DFT results

Pt4NiPd3Si8 [#6] / PET-OMat-S (machine-learned potential) / Voigt–Reuss–Hill shear modulus: 62.40 GPa / VRH Young's modulus: 165.4 GPa / highest Γ-point phonon frequency of the simulation cell: 403.7 1/cm / ΔE_mix vs. Pm PtNiSi2 and Pm PtPdSi2: 4.481 meV per atom
In2PAs [P3m1] / GGA-PBEsol / Voigt–Reuss–Hill shear modulus: 28.13 GPa / VRH Young's modulus: 72.93 GPa / elastic tensor component C11: 101.4 GPa / elastic tensor component C12: 44.83 GPa / elastic tensor component C13: 32.12 GPa / elastic tensor component C33: 116.0 GPa
W2MoS8O [Cmmm] / PET-MAD-S 1.6 (machine-learned potential) / Voigt–Reuss–Hill shear modulus: 52.54 GPa / VRH Young's modulus: 131.9 GPa / highest Γ-point phonon frequency of the simulation cell: 532.3 1/cm
Cs3KSe6 [Cm] / PET-MAD-S 1.6 (machine-learned potential) / Voigt–Reuss–Hill shear modulus: 6.29 GPa / VRH Young's modulus: 16.07 GPa / highest Γ-point phonon frequency of the simulation cell: 249.6 1/cm / ΔE_mix vs. Cmc21 Cs2Se3 and Cmc21 K2Se3: 17.52 meV per atom / VRH Poisson's ratio: 0.277 / polycrystalline P-wave velocity: 2.246 km s⁻¹
ThSc [#123] / PET-MAD-S 1.6 (machine-learned potential) / Voigt–Reuss–Hill shear modulus: 24.01 GPa / VRH Young's modulus: 61.85 GPa / VRH Poisson's ratio: 0.288 / polycrystalline P-wave velocity: 3.169 km s⁻¹ / transverse wave speed cT in a polycrystalline solid: 1.730 km s⁻¹ / θD^el: 187.7 K
ScGaInAlO6 [#8] / MACE-MPA-0 (machine-learned potential) / Voigt–Reuss–Hill shear modulus: 65.15 GPa / VRH Young's modulus: 169.4 GPa / highest Γ-point phonon frequency of the simulation cell: 729.0 1/cm / ΔE_mix vs. Cm Sc2InAlO6 and Cm Ga2InAlO6: -54.65 meV per atom / VRH Poisson's ratio: 0.300 / polycrystalline P-wave velocity: 6.888 km s⁻¹
rock-salt PbTe [Fm-3m] / r2SCAN+rVV10 / Voigt–Reuss–Hill shear modulus: 27.27 GPa / VRH Young's modulus: 68.03 GPa / elastic tensor component C11: 124.0 GPa / elastic tensor component C12: 5.30 GPa / elastic tensor component C44: 15.22 GPa / VRH Poisson's ratio: 0.247; vs lab value: shear modulus = 23.1 GPa, Young's modulus = 58 GPa, C11 = 107.2 GPa (single crystal, 298 K, adiabatic), C12 = 7.64 GPa (single crystal, 303.2 K), C44 = 13.22 GPa (rock salt, 300 K), Poisson's ratio = 0.256 (isotropic average of measured elastic constants)
AgAlSSe [Cc] / PET-OMAD-S+D3(BJ) (machine-learned potential) / Voigt–Reuss–Hill shear modulus: 13.03 GPa / VRH Young's modulus: 36.32 GPa / VRH Poisson's ratio: 0.394 / polycrystalline P-wave velocity: 3.961 km s⁻¹ / transverse wave speed cT in a polycrystalline solid: 1.656 km s⁻¹ / θD^el: 200.6 K
In3Al2P3As2 [#8] / PET-OMAD-S (machine-learned potential) / Voigt–Reuss–Hill shear modulus: 31.68 GPa / VRH Young's modulus: 81.94 GPa / VRH Poisson's ratio: 0.293 / empirical-model Hv: 4.783 GPa
YSc2N3 [#47] / GGA-PBE / Voigt–Reuss–Hill shear modulus: 136.5 GPa / VRH Young's modulus: 327.2 GPa
zinc-blende InSb [F-43m] / PET-OMat-S (machine-learned potential) / Voigt–Reuss–Hill shear modulus: 16.39 GPa / VRH Young's modulus: 42.93 GPa / elastic tensor component C11: 50.15 GPa / elastic tensor component C12: 31.21 GPa / elastic tensor component C44: 23.67 GPa / VRH Poisson's ratio: 0.309; vs lab value: shear modulus = 22.1 GPa (isotropic average of measured elastic constants), Young's modulus = 61.9 GPa (zincblende, isotropic polycrystal average), C11 = 66.7 GPa (300 K), C12 = 36.45 GPa (zincblende), C44 = 31.32 GPa (single crystal, 0 K, ultrasonic pulses), Poisson's ratio = 0.27 (sphalerite)
Sn2GeSeTe2 [#156] / GGA-PBEsol / Voigt–Reuss–Hill shear modulus: 27.16 GPa / VRH Young's modulus: 67.46 GPa / elastic tensor component C11: 89.37 GPa / elastic tensor component C12: 22.02 GPa / elastic tensor component C13: 30.06 GPa